Calculated properties

D022 TiAl3 in I4/mmm by r²SCAN -> resistivity from phonons at 300 K (in the basal plane) 9.278 μΩ cm, resistivity from phonons at 300 K (along c) 10.11 μΩ cm, electron-phonon coupling constant λ 0.169, electrons' mean free path at 300 K 15.98 nm; vs experiment: TiAl3 (I4/mmm): resistivity 20 μΩ cm (film, approximate value)
Ir by GGA-PBEsol -> density 22.72 g/cm³, mean distance to the nearest neighbour 2.708 Å, lattice constant a 3.830 Å, mean distance from the Ir site to its 12 nearest neighbours 2.708 Å; vs experiment: density 22.5 g/cm³ (cubic), a = 3.839 Å
NaN3 in R-3m, +1% uniaxial strain along [11-20] by GGA-PBEsol -> lattice constant c 15.24 Å, density 1.844 g/cm³, mean distance to the nearest neighbour 1.512 Å; vs experiment: unstrained NaN3 (F5_1, trigonal, R-3m): a = 3.646, c = 15.214 Å; unstrained NaN3 (hexagonal, R-3m): density 1.846 g/cm³ (293 K)
TiAg<sub>3</sub> in P4/mmm by r²SCAN -> resistivity times mean free path, ρλ (in the basal plane) 8.240 10⁻¹⁶ Ω m², resistivity times mean free path, ρλ (along c) 12.96 10⁻¹⁶ Ω m²